First-principles data

compound & symmetry & system & theory & remark & formation energy [eV per atom] & experiment \\
\hline
In₈Pt₆Si & R3̄, rhombohedral & - & MS-B86bl & - & -0.49 & - \\
ZnSr₂PAs & P2₁/m, monoclinic & - & DFT-HSE06 & - & -1.01 & - \\
Ca2CdAsSb & Cmc21 & - & DFT-r2SCAN & - & -1.04 & - \\
AlIn₂As₂Sb & Cm, monoclinic & - & PET-OMat-S (machine-learned potential) & - & -0.22 & - \\
Ru₅TaSi₄ & P4/mmm, tetragonal & - & DFT-r2SCAN & - & -0.62 & - \\
K2TaBr4I2 & I4/mmm & - & DFT (LDA) & - & -1.44 & - \\
Sn₆Te₄S₅ & P1, triclinic & - & r2SCAN+rVV10 & - & -0.35 & - \\
CuAgIn4Sb2Se4 & C222 & - & PET-MAD-S 1.6 (machine-learned potential) & - & -0.40 & - \\
VMnB₆ & Cm, monoclinic & - & WC & doubtful: it includes the strain energy of another functional's geometry & -0.38 & - \\
Ga₃In₂PSb₄ & R3m, rhombohedral & - & r2SCAN+rVV10+SOC & doubtful: it includes the strain energy of another functional's geometry & -0.17 & - \\
Fe5Rh3 & Im-3m & - & DFT-r2SCAN & - & -0.21 & - \\
Ta2Ti2Cu3 & P3m1 & - & DFT-r2SCAN & - & -0.02 & - \\
V₃C & Pnma, orthorhombic & - & r2SCAN+rVV10 & - & -0.41 & - \\
GaCoRuV & F4̄3m, cubic & - & DFT-r2SCAN & - & -0.38 & - \\
Nb₂Si & I4/mcm, tetragonal & - & PET-MAD-S 1.6 (machine-learned potential) & - & -0.63 & - \\
PbCd₂GeP₄ & I4̄, tetragonal & - & PET-MAD-S 1.6+D3(BJ) (machine-learned potential) & - & -0.06 & - \\
Rb₄CsBr₅ & I4/mmm, tetragonal & - & DFT-HSE06 & - & -1.94 & - \\
Ta₂Se₃S₃ & Pm, monoclinic & - & PET-OMat-S (machine-learned potential) & doubtful: it includes the strain energy of another functional's geometry & -0.70 & - \\
GaNi₂Ti & P4/mmm, tetragonal & - & DFT-HSE06 & doubtful: it includes the strain energy of another functional's geometry & -0.44 & GaNi2Ti (Fm-3m): formation enthalpy = -170 kJ/mol (give or take 0.023, by high-temperature direct reaction calorimetry) \\
Ta5Nb4 & Fmmm & - & DFT-r2SCAN & - & 0.00 & - \\
Cu₅Pt & P2/m, monoclinic & - & PET-OMAD-S (machine-learned potential) & - & -0.07 & - \\
Hf3S2SeTe3 & Cm & sheet, 1 layer & rVV10 & - & -1.04 & - \\
Cu3Ru3NbIr & P3m1 & - & OFR2 & doubtful: it includes the strain energy of another functional's geometry & 0.02 & - \\
IrMnCrSi & F4̄3m, cubic & - & DFT (LDA) & doubtful: it includes the strain energy of another functional's geometry & -0.32 & - \\